Computed values

Compound & Symmetry & Method & Remark & Result & observed \\
\hline
celestine (strontium sulfate) & - & MS2 & - & calculated smallest valence-to-conduction band separation at the same k-point 6.71 eV & - \\
CuCsS6 & P-1 & HSE06+D3 & - & calculated smallest valence-to-conduction band separation at the same k-point 2.10 eV & band gap = 2.2 eV \\
calcium silicon nitride (CaSiN2) & Pbca & HSEsol & - & cell length a 5.087 Å; b lattice parameter 10.124 Å; lattice parameter c 14.704 Å & a = 5.123, b = 10.207, c = 14.823 Å (150 K, X-ray diffraction, on the paper's own axes) \\
spinel CdCr2O4 & Fd-3m & PBE+U & without LO-TO splitting & highest phonon wavenumber at q = 0 (without LO–TO splitting) 646 1/cm & highest zone-centre phonon = 647 cm⁻¹ (cubic spinel, single crystal, 290 K, Raman scattering) \\